Simulation summary

Task: estimate the DFT-PBE result for CuSnF6 (space group R-3).
Answer: density of states within about 0.2 eV of the Fermi energy 0.511 states/eV per atom, electron spin polarization in an energy window around E$_F$ -100 % and largest atomic spin magnetic moment 0.757 μB

Task: estimate the MACE-MPA-0 (machine-learned potential) result for rock-salt PbSe.
Answer: average volume per atom 30.2 Å³/atom
Measurements on it find a volume of 28.45 Å³/atom (120 K, diffraction).

Q: What does DFT-PBE give for CuPt-ordered Ga2PAs (space group R3m)?
A: The a is 3.977 angstrom, the lattice constant c is 19.49 angstrom, the theoretical density is 4.578 g cm⁻³, the ⟨d$_{NN}$⟩ is 2.411 angstrom, the shortest center-to-vertex distance in the P coordination polyhedron is 2.385 angstrom and the longest P bond length in the first coordination shell is 2.419 angstrom.

Task: estimate the PBE+D3(BJ) result for beta-BiI.
Answer: computed direct gap E$_g$,dir 0.578 eV
In experiments on it, the band gap is 0.12 eV (at 316 K, by angle-resolved photoemission, on a single crystal).

Q: What does CHGNet 0.3.0 (machine-learned potential) give for ZB InAs (biaxially strained by -1.2% in the (111) plane) (remark: without LO-TO splitting)?
A: The maximum zone-center phonon frequency (no LO-TO splitting) is 125 1/cm.
As measured, unstrained InAs (zincblende, F-43m) has a highest zone-centre phonon of 217.4 cm⁻¹ (300 K, polarized micro-Raman).

Q: What does MACE-MPA-0 (machine-learned potential) give for Mg$_2$AgBiO$_4$ (space group No. 26)?
A: The compression modulus is 85 GPa.

Q: What does HSE06@PBE give for WGePbO6 (space group P2) (at 2 GPa)?
A: The computed direct gap E$_g$,dir is 4.676 eV.

Q: What does DFT-PBE give for wurtzite MgTe (space group No. 186) (biaxially strained by +0.5% in the (0001) plane)?
A: The a is 4.631 angstrom, the lattice constant c is 7.470 angstrom, the theoretical density is 3.637 g cm⁻³, the ⟨d$_{NN}$⟩ is 2.824 angstrom, the shortest center-to-vertex distance in the Mg coordination polyhedron is 2.824 angstrom and the longest Mg bond length in the first coordination shell is 2.824 angstrom.
As measured, unstrained MgTe (wurtzite, P63mc) has a = 4.54, c = 7.39 Å (298 K). As measured, unstrained MgTe (β, wurtzite, P63mc) has a density of 3.81 g/cm³.

Task: estimate the GLLB-SC result for MgZn3O4 (space group Cc) (-1% biaxial strain in the (001) plane).
Answer: conduction-band effective mass 0.30 m0

Task: estimate the DFT-PBE result for Co$_2$Si (space group No. 225) (ferromagnetically ordered).
Answer: E$_{form}$ -0.21 eV atom⁻¹
When Co2Si (Pnma) is measured, the formation enthalpy is -123 kJ/mol (give or take 0.021, at 298 K, by Knudsen effusion mass spectrometry).

Task: estimate the DFT (LDA) result for Lu2CoRu5B4 (space group Cmmm).
Answer: density of states within about 0.4 eV of the Fermi energy 0.648 states/eV per atom

Q: What does DFT (LDA) give for VReS2Te2 (space group P-6m2, hexagonal)?
A: The average volume per atom is 18.8 Å³/atom.

Q: What does DFT (LDA) give for rock-salt TiN (space group Fm-3m) (-3% biaxial strain in the (001) plane)?
A: The theoretical density is 5.921 g cm⁻³, the ⟨d$_{NN}$⟩ is 2.026 angstrom, the shortest center-to-vertex distance in the N coordination polyhedron is 2.026 angstrom, the longest N bond length in the first coordination shell is 2.114 angstrom and the strain perpendicular to the (001) plane is 1.221 %.
In the lab, unstrained TiN (face-centred cubic, Fm-3m) shows a density of 5.4 g/cm³ (298 K).

Task: estimate the rev-vdW-DF2 result for Pb2BiNbO6 (space group Pmm2).
Answer: a 3.942 angstrom, lattice constant b 7.964 angstrom, lattice constant c 5.408 angstrom, theoretical density 7.943 g cm⁻³ and ⟨d$_{NN}$⟩ 2.091 angstrom

Q: What does rVV10 give for SnCdO$_2$ (space group No. 99) (remark: doubtful: the cell is unstable against strain in DFT)?
A: The elastic modulus C$_{11}$ is 43.65 GPa, the elastic modulus C$_{12}$ is 57.24 GPa, the elastic modulus C$_{13}$ is 16.32 GPa, the elastic modulus C$_{33}$ is 26.83 GPa and the elastic modulus C$_{44}$ is -13.25 GPa.

Q: What does PET-OMat-S (machine-learned potential) give for Al$_7$P$_2$As$_5$ (space group No. 160)?
A: The elastic modulus C$_{44}$ is 36.45 GPa, the isotropic Poisson ratio (VRH) is 0.257, the estimated Vickers hardness (empirical correlation) is 6.247 GPa, the longitudinal wave speed c$_L$ in a polycrystal is 6.224 km s⁻¹, the aggregate shear-wave velocity V$_S$ is 3.562 km s⁻¹ and the Θ$_D$ (elastic) is 415.8 K.

Task: estimate the DFT (LDA) result for Ga$_2$SeS (space group No. 187).
Answer: computed direct gap E$_g$,dir 1.052 eV

Task: estimate the DFT-PBE result for Ti2W3Cu (space group C2) (at 12 GPa).
Answer: density of states within about 0.2 eV of the Fermi energy 0.998 states/eV per atom

Q: What does PET-OMat-S (machine-learned potential) give for Ruddlesden-Popper Sr3Mo2O7 (space group I4/mmm)?
A: The average volume per atom is 14.3 Å³/atom.

Task: estimate the LDA+SOC result for ZrCd2 (space group I4/mmm) (on the lattice of ZrAg2).
Answer: density of states within about 0.2 eV of the Fermi energy 1.150 states/eV per atom and mean magnitude of the group velocity on the Fermi surface 3.041 10⁵ m/s

Q: What does DFT-PBEsol give for Ti$_3$VSi$_4$ (space group No. 47) (+2.4% [100] uniaxial strain)?
A: The a is 3.585 angstrom, the lattice constant b is 4.137 angstrom, the lattice constant c is 7.462 angstrom, the theoretical density is 4.605 g cm⁻³, the ⟨d$_{NN}$⟩ is 2.575 angstrom and the shortest center-to-vertex distance in the Si coordination polyhedron is 2.559 angstrom.

Q: What does PBE+U give for SrYV$_2$O$_6$ (space group No. 31)?
A: The a is 7.809 angstrom, the lattice constant b is 5.559 angstrom and the lattice constant c is 5.457 angstrom.

Task: estimate the SevenNet-0 (machine-learned potential) result for TiSiN$_2$O (space group No. 9) (+1% uniaxial deformation along [001], cell otherwise fixed).
Answer: lowest optical phonon frequency at Γ (imaginary shown as negative) 127.4 1/cm

Task: estimate the PBE+U result for LiAg$_2$CrF$_6$ (space group No. 14).
Answer: a 5.617 angstrom, lattice constant b 5.638 angstrom, lattice constant c 9.721 angstrom and conventional unit cell angle β 125.2 degrees